DFT results

crystal; symmetry; system; theory; remark; computed smallest direct gap [eV]; measured
Pb3Ti2SnO9; Cm; -; r²SCAN; -; 3.013; -
marcasite-type OsP2; -; +2% uniaxial deformation along [100], cell otherwise fixed; GW (G0W0@PBE); -; 1.273; -
InScAl2Sb4; Pmm2; -; r²SCAN; -; 1.184; -
KLaO2; R-3m; -; GGA-PBEsol; -; 3.665; -
ordered In0.5Ga0.5P; P3m1; -; GW (G0W0@LDA); -; 1.281; In0.5Ga0.5P (alloy, F-43m): band gap 1.85 eV (direct)
ordered GeS0.25Se0.75; Pm; -1% biaxial strain parallel to (001); LDA; -; 0.646; -
CdI2-type MgI2; -; -; GW (G0W0@PBE); -; 5.462; -
Rb3Cl2Br; P-6m2; uniaxial strain ∥ [0001]: +2.4%; HSE06@PBE; -; 5.240; -
SrAl2ZrO6; R32; under 4 GPa; HSE06@PBE; -; 5.580; -
ordered Ga0.25Sc0.75N; P-6m2; -; r²SCAN; -; 1.591; -
Mg2SiO4; I4/mmm; -; HSE06@PBE; -; 5.982; Mg2SiO4 (forsterite, Pnma): band gap 8.8 eV
rock-salt AgCl; Fm-3m; -; RPBE; -; 3.035; smallest direct gap 5.1 eV (roughly, at an unstated temperature, from the absorption edge)
WSnS4; P-6m2; -1.2% biaxial strain parallel to (0001); HSE06; -; 2.030; -
Sn3SiO8; Immm; -; LDA; -; 1.432; -
HfGe3O8; Cmmm; -; HSE06@PBE; -; 3.748; -
rutile GeO2; P42/mnm; -0.5% biaxial strain in the (001) plane; GW (G0W0@PBE); -; 3.700; unstrained GeO2 (rutile, P42/mnm): band gap 4.68 eV
CsCl-type RbI; Pm-3m; -; HSEsol; -; 4.447; RbI (rocksalt, Fm-3m): band gap 6.1 eV
Li3Sb; Fm-3m; -; PBE0; -; 3.735; Li3Sb (Fm-3m): smallest direct gap 3.1 eV (film, optical)
Ta2NbVO10; Pm; -1% biaxial strain in the (100) plane; r²SCAN; -; 1.988; -
SrY2Si2; P4mm; uniaxial strain ∥ [001]: +2%; GGA-PBE; doubtful: the gap is so narrow that the bands may be crossed or inverted; 0.479; -
ordered Sn0.25Si0.75; P3m1; uniaxial strain ∥ [1-100]: +2.4%; HSE06; -; 0.403; -
SrBiSe2F; -; sheet, on the lattice of SrBiS2F; LDA; -; 0.817; -
Sc3InAl2N6; C2; uniaxial strain ∥ [001]: -3%; r²SCAN+rVV10; -; 2.091; -
B20 RuSi; -; uniaxial strain ∥ [111]: +1.5%; HSE06@PBE; doubtful: the step to a band edge, which was taken from another method's bands, may not hold here; 0.390; unstrained RuSi (P213): band gap 0.31 eV (activated resistivity)
GaAl2As3; I-4m2; +1% biaxial strain parallel to (001); GW (G0W0@PBE); -; 1.737; -
SnSi7; P-43m; -; HSE06@PBE; -; 0.714; -
In5AlN6; R3; -2.4% biaxial strain parallel to (0001); HSE06@PBE; -; 1.075; -
GeSnO3; Amm2; under 7.5 GPa; HSEsol; -; 4.540; -
InBN2; P-4m2; -; GGA-PBEsol; -; 0.802; -
YAl5N6; P-3m1; under 4 GPa; GW (G0W0@PBE); -; 2.080; -
LaYV2O8; I-4m2; shear strain of +3.38% between the [110] and [001] directions; GGA-PBEsol; -; 2.941; -
ordered AlP0.5As0.5; R3m; -; GW (G0W0@PBE); -; 2.970; -